Simulation summary

Task: estimate the PET-OMAD-S+D3(BJ) (machine-learned potential) result for tungstenite (tungsten(IV) sulfide) (P6₃/mmc, hexagonal) (biaxial ε∥ = -2%, (0001) plane).
Answer: average volume per atom 16 A^3/atom
Experimentally, unstrained WS2 (P63/mmc) has a volume of 17.68 Å³/atom (diffraction).